DFT results

orthorhombic AgC₂N₃ (silver(I) dicyanamide) [Pnma] (under biaxial strain of +2% in the (001) plane, other dimensions fixed) was studied in r2SCAN, where its minimum optical phonon frequency ω_min at the Γ point (imaginary modes negative) equals -36.61 cm-1, its ε∞ (isotropic average) equals 3.330 and its long-wavelength index of refraction (isotropic average) equals 1.825.
orthorhombic Ca₂SnO₄ (dicalcium stannate) [Pbam] (at 6 GPa) was studied in r2SCAN, where its unit-cell edge length a equals 5.677 Å, its lattice parameter b equals 9.537 Å, its unit-cell parameter c equals 3.229 Å, its ρ equals 4.993 g/cm³, its average nearest-neighbour interatomic distance equals 2.131 Å and its shortest Ca–neighbor distance in the first coordination shell equals 2.316 Å. Measurements on Ca2SnO4 (orthorhombic Pb2PtO4-type, Pbam) find a = 5.75, b = 9.699, c = 3.266 Å (powder XRD, on the paper's own axes).